1. monoclinic Hf2Al2O7 (C2/m): GW (G₀W₀@PBEsol) calculated smallest direct gap 5.407 eV
2. monoclinic tricalcium tungstate (Ca3WO6) (P2_1/c), (100) biaxial strain, ε = +1%: SevenNet-0 (machine-learned potential) average volume per atom 14 Å³/atom; vs measured: unstrained Ca3WO6 (P21/c): volume = 12.91 Å³/atom (diffraction)
3. NpB2Ge (R-3m): HISS magnetization M 0.9 μ_B/atom
4. trigonal caesium metaarsenite (CsAsO2) (P3_121): DFT (PBEsol) electron effective mass 0.57 m0
5. tetragonal Cu2Ge (P4/nmm): SevenNet-l3i5 (machine-learned potential) E − E(Fm-3m) -104.9 meV per atom
6. trigonal Hg2Cd2STe3 (P3m1), under biaxial strain of +1% in the (0001) plane, other dimensions fixed: r2SCAN meta-GGA E_strain 1.917 meV per atom, mean in-plane stress (negative in compression) 0.912 GPa
7. monoclinic AgPt2Ni3 (Cm): DFT (PBEsol) density of states within about 0.2 eV of the Fermi energy 1.479 states/eV per atom, spin polarisation of the electronic states near the Fermi level -66.40 %, largest single-site spin moment (m_max) 0.713 μ_B
8. α-AgGaO2 (R-3m), +1.5% biaxial strain in the (0001) plane: DFT-LDA calculated smallest direct gap 1.783 eV; vs measured: unstrained AgGaO2 (β, cristobalite structure, Pna21): band gap = 2.18 eV
9. rhombohedral nickel ditelluride (NiTe2) (R-3m): DFT-LDA density of states within about 0.2 eV of the Fermi energy 0.636 states/eV per atom, average Fermi velocity 4.698 10⁵ m/s
10. KHgO (C2/m): DFT (PBEsol) (remark: without LO-TO splitting) highest Γ-point phonon frequency 386 cm^-1
11. orthorhombic MoIrO5 (Amm2): PET-OMat-S (machine-learned potential) modulus of rigidity (Hill average) 79.93 GPa, VRH-averaged elastic modulus E 208.8 GPa, ν (Hill average) 0.306, vL (polycrystal) 6.625 km/s, transverse sound velocity vt of the polycrystalline aggregate 3.501 km/s, elastic-constant Debye temperature TD 490.7 K
12. Co4Cu (R-3m): EAM (force field) modulus of rigidity (Hill average) 60.86 GPa, VRH-averaged elastic modulus E 162.1 GPa, elastic stiffness c11 271.3 GPa, elastic stiffness c12 119.9 GPa, elastic stiffness c13 94.16 GPa, elastic stiffness c33 288.2 GPa